According to SevenNet-l3i5 (machine-learned potential), Al3 In1 O6 (space group Cm) has a VRH shear modulus G of 72.76 GPa, a modulus of elasticity (Hill average) of 189.5 GPa, a highest zone-center phonon frequency of the computed cell of 789.0 cm-1, an In2O3–Al2O3 mixing energy (C2/m endmembers as reference) of 38.97 meV atom⁻¹, a ν (Hill average) of 0.302 and a polycrystalline P-wave velocity of 7.597 km/s. According to PET-MAD-S 1.6+D3(BJ) (machine-learned potential), Al2 As5 Ga2 In1 (space group Cm) has a VRH shear modulus G of 37.20 GPa, a modulus of elasticity (Hill average) of 93.85 GPa, a ν (Hill average) of 0.261, a hardness (Vickers, empirical estimate) of 5.617 GPa, a polycrystalline P-wave velocity of 4.888 km/s and a transverse wave speed cT in a polycrystalline solid of 2.778 km/s. According to PET-OMAD-S (machine-learned potential), Hf1 N2 Ta1 (space group P-6m2) has a VRH shear modulus G of 149.6 GPa, a modulus of elasticity (Hill average) of 380.0 GPa, a stiffness matrix element C11 of 494.1 GPa, a stiffness matrix element C12 of 169.0 GPa, a stiffness matrix element C13 of 171.0 GPa and a stiffness matrix element C33 of 473.5 GPa. At the PET-OMAD-S+D3(BJ) (machine-learned potential) level, Mo4 S4 Se3 Te1 (space group Pm) shows a VRH shear modulus G of 47.13 GPa, a modulus of elasticity (Hill average) of 116.9 GPa and a ν (Hill average) of 0.240. At the MEAM (force field) level, Co2 Fe2 Mn1 Ni7 (space group P2/m) shows a VRH shear modulus G of 84.07 GPa, a modulus of elasticity (Hill average) of 219.5 GPa, a highest zone-center phonon frequency of the computed cell of 301.2 cm-1, a Mn3Co2Ni7–Fe3Co2Ni7 mixing energy (P2/m endmembers as reference) of 7.831 meV atom⁻¹, a ν (Hill average) of 0.306 and a polycrystalline P-wave velocity of 5.926 km/s. At the MACE-MPA-0 (machine-learned potential) level, Al8 Ba1 Sr1 (space group C2/m) shows a VRH shear modulus G of 28.15 GPa, a modulus of elasticity (Hill average) of 72.09 GPa, a highest zone-center phonon frequency of the computed cell of 321.7 cm-1, a ν (Hill average) of 0.280, a polycrystalline P-wave velocity of 5.375 km/s and a transverse wave speed cT in a polycrystalline solid of 2.970 km/s. At the SevenNet-0+D3(BJ) (machine-learned potential) level, Al1 Ga1 In1 P3 (space group Cm) shows a VRH shear modulus G of 29.51 GPa, a modulus of elasticity (Hill average) of 78.95 GPa, a ν (Hill average) of 0.337, a hardness (Vickers, empirical estimate) of 4.457 GPa, a polycrystalline P-wave velocity of 5.578 km/s and a transverse wave speed cT in a polycrystalline solid of 2.763 km/s. At the DFT-PBE level, zinc-blende HgSe (space group F-43m) (remark: doubtful) shows a VRH shear modulus G of 11.55 GPa, a modulus of elasticity (Hill average) of 31.74 GPa, a stiffness matrix element C11 of 49.15 GPa, a stiffness matrix element C12 of 38.08 GPa, a stiffness matrix element C44 of 18.82 GPa and a ν (Hill average) of 0.373. As measured, HgSe (F-43m) has a shear modulus of 14.8 GPa (isotropic average of measured elastic constants), a C11 of 62.2 GPa (ultrasonic wave velocities), a C12 of 51 GPa (single crystal), a C44 of 23 GPa (single crystal) and a Poisson's ratio of 0.361 (isotropic average of measured elastic constants). According to DFT-PBE, Mo1 Si4 W1 (space group P4/nmm) has a VRH shear modulus G of 182.8 GPa, a modulus of elasticity (Hill average) of 425.9 GPa, a stiffness matrix element C11 of 400.4 GPa, a stiffness matrix element C12 of 118.6 GPa, a stiffness matrix element C13 of 90.77 GPa and a stiffness matrix element C33 of 508.7 GPa. At the DFT (LDA) level, Cs2SnI6 (space group Fm-3m) (remark: doubtful) shows a VRH shear modulus G of 7.74 GPa, a modulus of elasticity (Hill average) of 20.98 GPa, a stiffness matrix element C11 of 28.06 GPa, a stiffness matrix element C12 of 22.25 GPa, a stiffness matrix element C44 of 14.55 GPa and a ν (Hill average) of 0.355. According to PET-OMat-S (machine-learned potential), Ga1 In3 Sb4 (space group P-43m) has a VRH shear modulus G of 18.69 GPa, a modulus of elasticity (Hill average) of 47.95 GPa, a highest zone-center phonon frequency of the computed cell of 179.2 cm-1, an InSb–GaSb mixing energy (F-43m endmembers as reference) of 9.58 meV atom⁻¹, a ν (Hill average) of 0.283 and a hardness (Vickers, empirical estimate) of 2.822 GPa. At the MACE-MPA-0 (machine-learned potential) level, ZrScAg3Hg3 (space group Pm) shows a VRH shear modulus G of 23.99 GPa, a modulus of elasticity (Hill average) of 64.46 GPa, a highest zone-center phonon frequency of the computed cell of 153.6 cm-1, a ZrScHg6–ZrScAg6 mixing energy (P-6m2 endmembers as reference) of -26.17 meV atom⁻¹, a ν (Hill average) of 0.343 and a polycrystalline P-wave velocity of 3.053 km/s.